Computed values

Formula & Symmetry & Case & Method & Remark & Result & experiment \\
\hline
Cd3ZnTe4 & No. 8 & - & PBEsol+D3 & - & formation energy -0.33 eV per atom & - \\
CaMg2AsP & No. 156 & 1 + 1 superlattice & DFT-r2SCAN & - & volume 22.4 Å³ per atom & - \\
ZrCu2Ga & No. 225 & - & DFT-r2SCAN & - & lowest optical phonon at the zone centre (negative if imaginary) 137.8 cm⁻¹ & - \\
Na4CsI5 & No. 71 & - & DFT-HSE06 & - & lowest optical phonon at the zone centre (negative if imaginary) -35.40 cm⁻¹ & - \\
LiInZrSe3 & P21/m & - & DFT-r2SCAN & - & mean electron effective mass 0.94 electron masses & - \\
CrMo2Fe6Si3 & No. 71 & - & DFT (LDA) & - & density of states within about 0.4 eV of the Fermi level 1.024 states/eV per atom; spin polarisation near the Fermi level 57.13 %; largest spin moment on one atom 1.432 μB & - \\
Li2O & Pnma & +2.4% biaxial strain in the (001) plane & r2SCAN+D3(BJ)-ATM & without LO-TO splitting & highest zone-center phonon frequency 683 cm⁻¹ & unstrained Li2O (antifluorite, Fm-3m): highest zone-centre phonon = 520 cm⁻¹ (powder, Raman spectroscopy) \\
AlGa3Sb2Bi2 & No. 42 & - & DFT-r2SCAN & - & volume 30.5 Å³ per atom & - \\
Hf2ZrCuN & No. 123 & - & DFT-HSE06 & - & lowest optical phonon at the zone centre (negative if imaginary) 93.93 cm⁻¹ & - \\
Ag4IrCu & No. 97 & on the lattice of Mg4IrCu & DFT-r2SCAN & without LO-TO splitting & highest zone-center phonon frequency 192 cm⁻¹ & - \\
PdB & P4/nmm & - & rSCAN & doubtful: the k-mesh, or the interpolation on it, may be too coarse & density of states within about 0.2 eV of the Fermi level 0.238 states/eV per atom; mean Fermi velocity 4.906 10⁵ m/s & - \\
V3CoIr2 & C2/m & - & vdW-DF3-opt2 & doubtful: the cell and its end members may not have kept one structure & energy of mixing from VIr and VCo in the P4/mmm structure -2.195 meV/atom & - \\
Ta2TiSi3C6 & No. 156 & - & MACE-MPA-0 (machine-learned potential) & - & lowest optical phonon at the zone centre (negative if imaginary) 47.15 cm⁻¹ & - \\
NbW3Mo6 & Amm2 & - & DFT-r2SCAN & - & density 12.73 g/cm³; mean distance to the nearest neighbour 2.735 Å; lattice constant a 4.480 Å; lattice constant b 4.483 Å; lattice constant c 15.85 Å; mean distance from W to its 8 nearest neighbours 2.746 Å & - \\
RbPbH2 & No. 5 & - & DFT-HSE06 & - & calculated band gap 2.00 eV & - \\
ZrTiS4Br4 & C2 & - & HSE06+D3 & - & mean distance from Zr to its 8 nearest neighbours 2.662 Å; mean distance from Ti to its 8 nearest neighbours 2.573 Å & - \\
NaLaRuH6 & No. 216 & +6.75% shear strain between [001] and [110] & DFT-r2SCAN & - & lowest optical phonon at the zone centre (negative if imaginary) 143.8 cm⁻¹; mean electronic relative permittivity 4.923; long-wavelength refractive index (mean over directions) 2.219 & - \\
CuGaW2O6 & No. 146 & -0.8% biaxial strain in the (0001) plane & rev-vdW-DF2 & - & density of states within about 0.2 eV of the Fermi level 0.509 states/eV per atom & - \\
GaAlS2Se & No. 8 & -0.5% biaxial strain in the (100) plane & DFT (LDA) & - & lowest optical phonon at the zone centre (negative if imaginary) 87.49 cm⁻¹ & - \\
Ga3AlN3P & No. 160 & -1% biaxial strain in the (0001) plane & M05 & - & calculated band gap 1.69 eV & - \\
MoAl & P4/nmm & - & DFT-r2SCAN & - & resistivity times mean free path, ρλ (in the basal plane) 10.89 10⁻¹⁶ Ω m²; resistivity times mean free path, ρλ (along c) 21.21 10⁻¹⁶ Ω m² & - \\
orthorhombic BeSiN2 & Pna21 & at 2.5 GPa & DFT-r2SCAN & without LO-TO splitting & highest zone-center phonon frequency 962 cm⁻¹ & - \\
NaPbCl3 & No. 6 & - & SevenNet-0 (machine-learned potential) & - & volume 35.0 Å³ per atom & - \\
CsCu2BiCl6 & No. 148 & at 1 GPa & DFT-PBEsol & - & mean electronic relative permittivity 3.736; long-wavelength refractive index (mean over directions) 1.933; birefringence (extraordinary less ordinary index) -0.348 & - \\
CoPt3 & No. 12 & - & DFT-HSE06 & - & formation energy -0.33 eV per atom & - \\
Ga3BP4 & No. 160 & at 5 GPa & DFT-r2SCAN & - & volume 17.3 Å³ per atom & - \\
Y2LaGaN & P4/mmm & - & PET-MAD-S 1.6 (machine-learned potential) & - & bulk modulus 73 GPa & - \\
AlB3As4 & R3m & at 5 GPa & AM05 & - & volume 15.0 Å³ per atom & - \\
AgAuCuSbTe4 & P222 & on the lattice of AgAuCuVTe4 & DFT (LDA) & - & calculated band gap 0.00 eV & - \\
Ba2AgSb & No. 225 & on the lattice of Ca2AgSb & sX-LDA & doubtful: the gap is so narrow that the bands may be crossed or inverted & calculated band gap 0.02 eV & - \\
Au6Zn2Cu & No. 2 & - & DFT-PBEsol & - & formation energy -0.14 eV per atom & - \\
Li2MgBr4 & No. 65 & +2.25% shear strain between [100] and [001] & DFT-HSE06 & without LO-TO splitting & highest zone-center phonon frequency 335 cm⁻¹ & - \\